In experiments on Sb2S3 (Pnma), the band gap is 1.72 eV (stibnite). HSE06@PBE predicts that orthorhombic Sb2S3 (Pnma) has a calculated band gap of 1.7 eV. As measured, bulk SiO2 (phase not stated) has a band gap of 9.0 eV (300 K). HSE predicts that a (110)-oriented surface of orthorhombic tridymite (SiO2) (C222_1) (13.2 Å thick layer) has a calculated band gap of 3.2 eV. GGA-PBEsol predicts that a thin (001)-oriented layer of Cu-Zr compound CuZr2 (around 11 Å in thickness) has a calculated band gap of 0.0 eV. PBE+D3(BJ) gives a sheet of 3R-MoS2 (R3m) (3 layers) a calculated band gap of 1.0 eV. Experimentally, GaLiO2 (Pna21) has a band gap of 5.2 eV. GGA-PBEsol predicts that beta-GaLiO2 has a calculated band gap of 3.3 eV. When bulk RbCl (NaCl type, Fm-3m) is measured, the band gap is 8.2 eV. r²SCAN predicts that a (001)-oriented surface of rock salt RbCl (6.7 Å thick layer) has a calculated band gap of 5.5 eV. As measured, TiO2 (TiO2 (B), C2/m) has a band gap of 3.0 eV (n-type). LAK gives a (001)-oriented surface of TiO2-B (12.5 Å thick layer) a calculated band gap of 3.1 eV. Experimentally, bulk BP (F-43m) has a band gap of 2.1 eV. HSE06@PBE predicts that a (110)-oriented surface of zinc blende BP (F-43m) (11.2 Å thick layer) has a calculated band gap of 1.0 eV. r2SCAN+D3(BJ) gives orthorhombic TaNbW2Se8 (tantalum niobium tungsten selenide) (Pmm2) a calculated band gap of 0.0 eV. HSE gives Fe4Sb3AsS4 (P1) a calculated band gap of 1.4 eV. PBE0@PBE predicts that brucite (MgH2O2) has a calculated band gap of 7.3 eV. SCAN gives the (100) surface of NaFeAs (P4/nmm) (9.7 Å film) (remark: doubtful) a calculated band gap of 0.0 eV. GGA-PBEsol predicts that a (11-20)-oriented surface of hexagonal Zn2ScTe3H (P-6m2) (9.7 Å thick layer) has a calculated band gap of 0.5 eV. HSEsol gives a (100)-oriented surface of tetragonal Ga2AlAs3 (gallium aluminum arsenide) (I-4m2) (8.1 Å thick layer) a calculated band gap of 1.8 eV. r²SCAN gives monoclinic GaIn3PAs3 (Pm) a calculated band gap of 0.4 eV. HSE06@PBE gives a (010)-oriented surface of monoclinic AlBN2 (Cm) (6.7 Å thick layer) a calculated band gap of 3.3 eV. HSE predicts that a (001)-oriented surface of cubic IrSi (iridium silicide) (P2_13) (4.7 Å thick layer) (remark: doubtful: the step to a band edge, which was taken from another method's bands, may not hold here) has a calculated band gap of 0.4 eV. GGA-PBEsol gives trigonal MgCdZnO3 (magnesium cadmium zinc oxide) (P3m1) a calculated band gap of 1.0 eV. r2SCAN+rVV10 gives monoclinic MoReSe4 (molybdenum rhenium selenide) (C2/m) a calculated band gap of 0.0 eV. LDA predicts that a nanosheet of monoclinic Sn3Ge5S3Se5 (Pm) (1L) has a calculated band gap of 0.8 eV. GGA-PBE gives a (110)-oriented surface of tetragonal Co-Ni-Al compound CoNiAl2 (P4/mmm) (8.0 Å thick layer) a calculated band gap of 0.0 eV. r²SCAN predicts that monoclinic Au2As3 (gold arsenide) (C2/m) (remark: doubtful: the gap is so narrow that the bands may be crossed or inverted) has a calculated band gap of 0.1 eV. When bulk InSe (P63/mmc) is measured, the band gap is 1.27 eV (300 K, optical absorption). revTPSS predicts that a nanosheet of β-InSe (2L) has a calculated band gap of 1.2 eV. GGA-PBE gives a (010)-oriented surface of monoclinic VCrH (vanadium chromium hydride) (Cm) (7.2 Å thick layer) (remark: doubtful) a calculated band gap of 0.0 eV.